Within HSE06, Ga5AgS8 (space group #81) (remark: without LO-TO splitting) is found to have a highest-frequency Γ mode without LO–TO splitting of 404 cm-1.

Within r²SCANh, Dy2O2S (space group #164) (remark: without LO-TO splitting) is found to have a highest-frequency Γ mode without LO–TO splitting of 481 cm-1.

Within B3LYP, Zn2MgS3 (space group #36) (remark: without LO-TO splitting) is found to have a highest-frequency Γ mode without LO–TO splitting of 337 cm-1.

Within r²SCAN+rVV10, SnPb7Te8 (space group #225) (remark: without LO-TO splitting) is found to have a highest-frequency Γ mode without LO–TO splitting of 111 cm-1.

Ga2Ba3As4 (space group #62) was studied in HSEsol (remark: without LO-TO splitting), where its highest-frequency Γ mode without LO–TO splitting equals 256 cm-1.

Within r²SCAN0, HfK2F6 (space group #15) (remark: without LO-TO splitting) is found to have a highest-frequency Γ mode without LO–TO splitting of 563 cm-1.

Within r²SCAN, β-TaON (remark: without LO-TO splitting) is found to have a highest-frequency Γ mode without LO–TO splitting of 845 cm-1. When it is measured, the highest zone-centre phonon is 835 cm⁻¹ (powder, Raman at ambient conditions).

FeGd3O6 (space group #36) was studied in r²SCAN (remark: without LO-TO splitting), where its highest-frequency Γ mode without LO–TO splitting equals 652 cm-1.